Calculated properties

With rVV10, we obtain for CH2ClI (Pna21) (at 4 GPa) a volume of 15.8 Å³ per atom. Experiment gives CH2ClI (Pna21) at ambient pressure a volume of 20.71 Å³/atom (180 K, diffraction). Calculations on NiZr3O (Cmcm, no. 63) (-3% biaxial strain in the (001) plane) with DFT (r2SCAN) yield a volume of 15.4 Å³ per atom. Calculations on AlTi4SiC2 (P-6m2, no. 187) with r2SCAN+SOC yield a volume of 13.4 Å³ per atom. Calculations on NpCs2Br6 (Fm-3m, no. 225) with sX-LDA yield a volume of 35.1 Å³ per atom. With DFT (r2SCAN), we obtain for Ba2HgMoO6 (I4/m) a volume of 15.0 Å³ per atom. Calculations on Sn2Zr2S5Se3 (P3m1, no. 156) (at 2 GPa) with HSE06+D3 yield a volume of 22.7 Å³ per atom. Calculations on WScB2 (Amm2, no. 38) with PET-OMat-S (machine-learned potential) yield a volume of 11.5 Å³ per atom. With DFT (PBEsol), we obtain for In2ZnAg (R-3m, no. 166) (-2.4% biaxial strain in the (0001) plane) a volume of 19.4 Å³ per atom. Calculations on δ-WC (+0.75% biaxial strain in the (11-20) plane) with DFT (LDA) yield a volume of 10.2 Å³ per atom. In the lab, unstrained WC (P-6m2) shows a volume of 10.38 Å³/atom (diffraction). With DFT (PBEsol), we obtain for ScSb (P2_13, no. 198) a volume of 22.8 Å³ per atom. In experiments on ScSb (Fm-3m), the volume is 24.87 Å³/atom (diffraction). Calculations on MgZn2O3 (P-3m1) (+0.8% biaxial strain in the (0001) plane) with MACE-MPA-0 (machine-learned potential) yield a volume of 10.1 Å³ per atom. Calculations on IFCl2 (P-1) with rVV10 yield a volume of 26.0 Å³ per atom. With PET-OMAD-S (machine-learned potential), we obtain for NiPdAuZn3 (I4/mmm) (+1.5% biaxial strain in the (110) plane) a volume of 13.6 Å³ per atom. With rVV10, we obtain for FeI3 (C2/m, no. 12) (remark: doubtful) a volume of 32.1 Å³ per atom. With SCAN, we obtain for AlGaInN3 (P3m1, no. 156) a volume of 12.4 Å³ per atom. With rVV10, we obtain for TaS3 (P2_1/m, no. 11) a volume of 18.8 Å³ per atom. In experiments on TaS3 (C2/m), the volume is 19.46 Å³/atom (293 K, diffraction). Calculations on Ru2Bi3ScO9 (C2/m, no. 12) (at 10 GPa) with DFT (PBEsol) (remark: doubtful) yield a volume of 12.1 Å³ per atom. Calculations on B20-type MnGe with MACE-MPA-0 (machine-learned potential) yield a volume of 13.4 Å³ per atom. With DFT (PBEsol), we obtain for GaAl5As5Se (P1, no. 1) a volume of 18.3 Å³ per atom. Calculations on HfGeN2O (Cc, no. 9) (-0.5% biaxial strain in the (001) plane) with hybrid DFT (HSE06) yield a volume of 16.9 Å³ per atom. With DFT (r2SCAN), we obtain for Cu2CeSi2 (I4/mmm, no. 139) (at 8 GPa) a volume of 15.2 Å³ per atom. Experiment gives Cu2CeSi2 (I4/mmm) at ambient pressure a volume of 16.59 Å³/atom (198 K, diffraction). With BEEF-vdW, we obtain for PtTiS2Se2 (P-3m1, no. 164) (-2.25% biaxial strain in the (11-20) plane) a volume of 22.3 Å³ per atom. Calculations on C9H5N (P-1, no. 2) with r2SCAN+rVV10 yield a volume of 10.7 Å³ per atom. Experimentally, it has a volume of 11.28 Å³/atom (120 K, diffraction). With BEEF-vdW, we obtain for TlBiSeTe (P-6m2, no. 187) a volume of 34.8 Å³ per atom. Calculations on Mn2Mo3 (P4/mmm, no. 123) with DFT (PBEsol) yield a volume of 13.5 Å³ per atom. With SCAN+rVV10, we obtain for CuAg (R-3m, no. 166) (-1.5% uniaxial strain along [0001]) a volume of 14.2 Å³ per atom. Calculations on Tl2TeS4 (C2/m) with HSE06+D3 yield a volume of 28.1 Å³ per atom. With optPBE-vdW, we obtain for Cu2CaAsSb (P3m1, no. 156) a volume of 21.9 Å³ per atom. With DFT (PBEsol), we obtain for Co3C (R-3c, no. 167) a volume of 9.2 Å³ per atom. With hybrid DFT (HSE06), we obtain for Ba3SrTaNbO9 (P3m1) (+2% biaxial strain in the (0001) plane) a volume of 15.9 Å³ per atom. Calculations on Nb4GaS8 (F-43m) (at 2 GPa) with DFT (r2SCAN) yield a volume of 19.0 Å³ per atom. As measured, Nb4GaS8 (F-43m) at ambient pressure has a volume of 19.14 Å³/atom (293 K, diffraction). With rev-vdW-DF2, we obtain for GeSb2 (Pbam, no. 55) a volume of 29.9 Å³ per atom.